First-principles data

- Al2CS (I-42d, tetragonal): HSEsol theoretical lowest direct bandgap 2.42 eV, theoretical density 2.72 g/cm^3, E_hull (compound itself excluded from the hull) -21 meV atom⁻¹
- AgGaTe2 (I-42d): HSE theoretical lowest direct bandgap 1.18 eV, theoretical fundamental gap including spin–orbit effects 0.96 eV; vs experiment: band gap = 1.36 eV, band gap = 1.32 eV (chalcopyrite, 298 K, direct)